Calculated properties

Q: What does HISS give for trigonal InB2P2As(11-20) surface (P3m1) (7.0 Å thick film)?
A: The theoretical smallest direct gap is 1.669 eV.

Task: estimate the rSCAN result for the (10-10) surface of Ca2CdO3 (P-3m1) (8.8 Å film) (remark: doubtful: it includes the strain energy of another functional's geometry).
Answer: surface formation energy 1.98 J m-2

Task: estimate the SevenNet-0+D3(BJ) (machine-learned potential) result for tetragonal Ca2HFBr2 (P-4m2).
Answer: incompressibility 30 GPa

Task: estimate the LDA result for Cu_Si in chalcopyrite magnesium silicon arsenide (I-42d) (1 out of 10) (remark: doubtful: it includes the strain energy of another functional's geometry).
Answer: substitution energy E_sub 2.69 eV

Task: estimate the r2SCAN result for the (100) surface of ZnIn2SnSb4 (I-42m) (9.6 Å film).
Answer: ionization energy 4.99 eV

Q: What does r2SCAN give for orthorhombic Ba2PtAuAl4(010) surface (Amm2) (8.5 Å thick film)?
A: The E_vac − EF is 3.76 eV.

Task: estimate the HSE06 result for tetragonal Sn2Ge5Si5 (P-4m2).
Answer: theoretical largest energy gap near the Fermi level 0.801 eV and theoretical HOMO-LUMO energy gap ΔEHL 0.801 eV

When Zn0.8Mg0.2O (alloy, wurtzite, P63mc) is measured, the optical gap is 3.75 eV (film, 300 K, nominal composition, Mg fraction 0.1725 by EDX, Tauc plot of absorption).
Task: estimate the HSE06 result for the (010) surface of MgZn4O5 (Immm) (4.3 Å film).
Answer: theoretical band-gap energy 2.73 eV

Q: What does r2SCAN+rVV10 give for a sheet of HfS2 (R-3m) (1 layer)?
A: The electron affinity (EA) is 5.06 eV.

Q: What does PBEsol give for Sn_Ge in tetragonal BaMgAgGe2 (I-4m2) (1 out of 10)?
A: The density of states within about 0.4 eV of the Fermi energy is 0.283 states/eV per atom.

Q: What does OFR2 give for neutral Ni_i in trigonal Y3PdNiCuAl3 (P3) (relative to the pure elements, supercell of 27 atoms) (remark: doubtful: it includes the strain energy of another functional's geometry)?
A: The energy of formation is 0.95 eV.

Task: estimate the r2SCAN result for a (010)-oriented slab of HfCo6Zn5 (~12 Å thick ({110} of the parent cubic lattice), outermost Zn replaced by Hg) (remark: doubtful).
Answer: E_vac − EF 4.62 eV

Task: estimate the rSCAN result for α-gallia(0001) surface (R-3c) (9.0 Å thick film).
Answer: ionization energy 7.10 eV

Q: What does r2SCAN+rVV10 give for the (110) surface of ScHfCoZn (P4mm) (9.0 Å film) (remark: doubtful: it includes the strain energy of another functional's geometry)?
A: The surface formation energy is 1.98 J m-2.

Task: estimate the HSE06 result for monoclinic Tl2Se5(110) surface (C2/m) (12.3 Å thick film).
Answer: electron affinity (EA) 3.03 eV

Task: estimate the vdW-DF2 result for hexagonal LuPtSn(10-10) surface (P-62m) (19.1 Å thick film).
Answer: density of states within about 0.2 eV of the Fermi energy 0.484 states/eV per atom

Task: estimate the HSE06 result for the (100) surface of BaMg2PtAu (I4mm) (4.4 Å film).
Answer: E_vac − EF 2.83 eV

Task: estimate the HSE06 result for Mg_In in tetragonal Ag5ZnIn (P4/mmm) (1 out of 4).
Answer: density of states within about 0.4 eV of the Fermi energy 0.275 states/eV per atom

Task: estimate the HISS result for monoclinic germanium oxide(001) surface (C2/m) (6.0 Å thick film) (remark: doubtful: it includes the strain energy of another functional's geometry).
Answer: surface formation energy 0.66 J m-2

When bulk PbSe0.5Te0.5 (alloy, Fm-3m) is measured, the band gap is 0.3 eV (300 K, optical gap).
Q: What does r2SCAN give for tetragonal Pb2SeTe(100) surface (I4_1/amd) (12.6 Å thick film)?
A: The theoretical band-gap energy is 1.22 eV.

Q: What does r2SCAN give for famatinite-type InGa3N4(100) surface (11.6 Å thick film)?
A: The ionization energy is 4.53 eV.

Q: What does r2SCAN+rVV10 give for orthorhombic nickel metavanadate (Amm2)?
A: The total magnetic moment per atom is 0.22 Bohr magnetons per atom.

Q: What does WC give for trigonal In2GaPSb2(11-20) surface (P3m1) (6.5 Å thick film) (remark: doubtful: it includes the strain energy of another functional's geometry)?
A: The surface formation energy is 0.54 J m-2.

Q: What does r2SCAN+rVV10 give for monoclinic Co2Pt2NiAl(010) surface (C2/m) (5.5 Å thick film)?
A: The total magnetic moment per atom is 0.80 Bohr magnetons per atom.